DFT results

[HSE06] Ni2 Ru1 W1 (P4/mmm) (remark: without LO-TO splitting): highest optical phonon frequency at Γ = 260 cm-1
[PBEsol] orthorhombic Cu2ZnSiS4, (001) in-plane biaxial strain of +1.5%, no out-of-plane cell relaxation (remark: without LO-TO splitting): highest optical phonon frequency at Γ = 492 cm-1
[PBEsol+D3(BJ)] Cu2Ga3 (P-3m1): formation energy = -0.1 eV/atom
[HSE06] MoPt2Se4Te2 (P-3m1): electronic density of states near the Fermi level (within about 0.2 eV) = 0.241 states/eV per atom, spin polarization near the Fermi level = 54.38 %, maximum spin magnetic moment on a single atom = 2.295 Bohr magnetons
[r2SCAN] GeSb3 (R-3m): V/N = 29 Å³/atom
[HSE06] θ-Al2O3, -1.5% [010] uniaxial strain: theoretical min. direct gap = 6.982 eV [lab value: unstrained Al2O3 (α, R-3c): band gap = 8.7 eV (single crystal)]
[HSE06] Co1 Si1 V1 (F-43m): V/N = 13 Å³/atom [lab value: Co1 Si1 V1 (Pnma): volume = 12.23 Å³/atom (293 K, diffraction)]
[LDA] As1 Ca2 Na2 P1 (P4mm): theoretical E_gap = 1.3 eV
[PBEsol] Cl1 Cs1 F6 (R-3m): lowest optical-branch frequency at the BZ center (negative for an imaginary mode) = 34.22 cm-1, average ε_∞ = 2.328, static refractive index n(0) averaged over directions = 1.526, birefringence (n_e − n_o) = 0.007
[r²SCAN+rVV10] Rh2Ni2Mg3In (Fmmm): electronic density of states near the Fermi level (within about 0.2 eV) = 0.218 states/eV per atom
[OFR2] AlB2-type VB2 (P6/mmm): electronic density of states near the Fermi level (within about 0.4 eV) = 0.389 states/eV per atom, ħω_p (directional average) = 6.032 eV, bare in-plane plasma frequency ω_p,ab = 5.703 eV, intraband plasma frequency ω_p (E ∥ c) = 6.640 eV, ⟨ρλ⟩ (orientational average) = 7.233 10⁻¹⁶ Ω m², ab-plane ρ × λ = 7.869 10⁻¹⁶ Ω m²
[LDA] S1 Te1 Ti1 (P-3m1): electronic density of states near the Fermi level (within about 0.2 eV) = 0.542 states/eV per atom
[r2SCAN] Ag1 Ti2 (I4/mmm): V/N = 17 Å³/atom
[TPSSh] Rb2NbMnF6 (Fm-3m): theoretical E_gap = 1.6 eV
[HSE06] Al2 B2 N1 P3 (C2): theoretical E_gap = 0.9 eV
[PET-OMat-S (machine-learned potential)] Cr2 Ir1 (Cmcm), +3.38% shear deformation between [100] and [010]: strain energy = 5.527 meV/atom, τ_shear = 4.080 GPa
[PBEsol] Cu1 Ni1 Pd1 Sn2 (P3m1): elastic tensor component C33 = 207.5 GPa, elastic tensor component C44 = 33.24 GPa, Poisson's ratio (Hill) = 0.364, polycrystalline P-wave velocity = 4.404 km/s, polycrystalline transverse sound velocity = 2.033 km/s, Debye temperature derived from elastic moduli = 265.2 K
[LDA] Cu1 Sc4 Sn4 Zn3 (Imm2) (remark: doubtful: it includes the strain energy of another functional's geometry): formation energy = -0.5 eV/atom
[r2SCAN] Mg1 O3 Si1 (Ibam): V/N = 14 Å³/atom [lab value: Mg1 O3 Si1 (Pbca): volume = 10.41 Å³/atom (diffraction)]
[PBEsol] Ca2 F1 P1 (Pmmn), (001) in-plane biaxial strain of +3%, no out-of-plane cell relaxation: lowest optical-branch frequency at the BZ center (negative for an imaginary mode) = 81.80 cm-1
[TASK] BaAg2SeTe (P3m1): theoretical min. direct gap = 1.585 eV
[r2SCAN] C1 Ge1 Hf2 (P4/mmm) (remark: doubtful: the cell and its end members may not have kept one structure): alloy formation enthalpy from the Fm-3m parent compounds HfC and HfGe = 479.0 meV/atom
[PBEsol] B1 Be2 F2 Fr1 O3 (R32), (0001) in-plane biaxial strain of +2%, no out-of-plane cell relaxation (remark: without LO-TO splitting): highest optical phonon frequency at Γ = 1232 cm-1
[HSE06] Au2 Rh1 Sc1 (P4/mmm), -3% [110] uniaxial strain: V/N = 16 Å³/atom
[PBEsol] Al2 N5 Sb3 (I-4m2), in the In3Al2N5 lattice: electronic density of states near the Fermi level (within about 0.2 eV) = 0.353 states/eV per atom
[PBEsol] Na2 P2 Th1 (P-3m1), uniaxial strain ∥ [0001]: +4.5%, transverse dimensions constant: lowest optical-branch frequency at the BZ center (negative for an imaginary mode) = 118.4 cm-1, average ε_∞ = 9.690, static refractive index n(0) averaged over directions = 3.113
[LDA] Sn2SiC3 (Imm2): hardness (Vickers, empirical estimate) = 17.32 GPa, polycrystalline P-wave velocity = 7.181 km/s, polycrystalline transverse sound velocity = 4.346 km/s, Debye temperature derived from elastic moduli = 597.0 K
[HSE06] NaSnAs (P3m1): V/N = 28 Å³/atom
[PBEsol] Ge1 Zn2 Zr1 (P4/mmm): Debye temperature derived from elastic moduli = 379.9 K
[r2SCAN] Al1 Cu3 (I4/mmm): V/N = 12 Å³/atom
[PBEsol] Ba1 Ga3 In1 (I-4m2), under biaxial strain of +3% in the (001) plane: lowest optical-branch frequency at the BZ center (negative for an imaginary mode) = 50.38 cm-1
[PBEsol] Ca4Au4BiSb3 (P-43m): Poisson's ratio (Hill) = 0.294, polycrystalline P-wave velocity = 3.561 km/s, polycrystalline transverse sound velocity = 1.924 km/s, Debye temperature derived from elastic moduli = 217.2 K